Simulation summary

[the learned potential PET-OMATPES, at its own relaxed structure and not DFT's] Fe2Ga3 (space group P-3m1): volume in a learned potential, at its own relaxed structure = 14.87 Å³ per atom, formation energy in a learned potential, at its own relaxed structures = -0.089 eV per atom, energy above rivals in a learned potential, at its own relaxed structures = 29 meV per atom
[the learned potential PET-OMATPES, at its own relaxed structure and not DFT's] CoAgSnGe2 (space group P1): volume in a learned potential, at its own relaxed structure = 20.17 Å³ per atom, formation energy in a learned potential, at its own relaxed structures = 0.042 eV per atom, energy above rivals in a learned potential, at its own relaxed structures = 84 meV per atom
[the learned potential PET-MAD, at its own relaxed structure and not DFT's] YCuS2 (space group P4/nmm, tetragonal): volume in a learned potential, at its own relaxed structure = 20.95 Å³ per atom, formation energy in a learned potential, at its own relaxed structures = -1.499 eV per atom, energy above rivals in a learned potential, at its own relaxed structures = 115 meV per atom; vs experiment: YCuS2 (Pnma): volume = 21.06 Å³/atom (diffraction)
[the learned potential PET-MAD, at its own relaxed structure and not DFT's] RuSi2O6 (space group P-31m, trigonal): volume in a learned potential, at its own relaxed structure = 14.56 Å³ per atom, formation energy in a learned potential, at its own relaxed structures = -2.254 eV per atom, energy above rivals in a learned potential, at its own relaxed structures = 152 meV per atom
[the learned potential PET-MAD, at its own relaxed structure and not DFT's] ZrF4 (space group Imma): volume in a learned potential, at its own relaxed structure = 12.50 Å³ per atom, formation energy in a learned potential, at its own relaxed structures = -4.012 eV per atom, energy above rivals in a learned potential, at its own relaxed structures = 43 meV per atom; vs experiment: ZrF4 (P42/m): volume = 12.04 Å³/atom (293 K, diffraction); ZrF4 (monoclinic, C2/c): formation enthalpy = -1911.3 kJ/mol, or -3.9619 eV/atom (298 K)
[the learned potential PET-MAD, at its own relaxed structure and not DFT's] Pt2As (space group P-3m1): volume in a learned potential, at its own relaxed structure = 22.32 Å³ per atom, formation energy in a learned potential, at its own relaxed structures = 0.021 eV per atom, energy above rivals in a learned potential, at its own relaxed structures = 344 meV per atom
[the learned potential PET-OMATPES, at its own relaxed structure and not DFT's] CaMnSeO4 (space group P63, hexagonal): volume in a learned potential, at its own relaxed structure = 14.71 Å³ per atom, formation energy in a learned potential, at its own relaxed structures = -1.851 eV per atom, energy above rivals in a learned potential, at its own relaxed structures = 253 meV per atom
[the learned potential PET-MAD, at its own relaxed structure and not DFT's] Zn2SbAs3 (space group P21/c, monoclinic): volume in a learned potential, at its own relaxed structure = 24.92 Å³ per atom, formation energy in a learned potential, at its own relaxed structures = -0.153 eV per atom, energy above rivals in a learned potential, at its own relaxed structures = 35 meV per atom
[the learned potential PET-MAD, at its own relaxed structure and not DFT's] SrCu3O3 (space group P1, triclinic): volume in a learned potential, at its own relaxed structure = 14.23 Å³ per atom, formation energy in a learned potential, at its own relaxed structures = -1.180 eV per atom, energy above rivals in a learned potential, at its own relaxed structures = 137 meV per atom
[the learned potential PET-MAD, at its own relaxed structure and not DFT's] Ba2Zn3Se5 (space group Cm, monoclinic): volume in a learned potential, at its own relaxed structure = 27.06 Å³ per atom, formation energy in a learned potential, at its own relaxed structures = -1.398 eV per atom, energy above rivals in a learned potential, at its own relaxed structures = 99 meV per atom
[the learned potential PET-MAD, at its own relaxed structure and not DFT's] AgBaZnO3 (space group P21/c, monoclinic): volume in a learned potential, at its own relaxed structure = 16.22 Å³ per atom, formation energy in a learned potential, at its own relaxed structures = -1.546 eV per atom, energy above rivals in a learned potential, at its own relaxed structures = 100 meV per atom
[the learned potential PET-MAD, at its own relaxed structure and not DFT's] Cu3PdSbSe5 (space group P21, monoclinic): volume in a learned potential, at its own relaxed structure = 21.93 Å³ per atom, formation energy in a learned potential, at its own relaxed structures = -0.268 eV per atom, energy above rivals in a learned potential, at its own relaxed structures = 8 meV per atom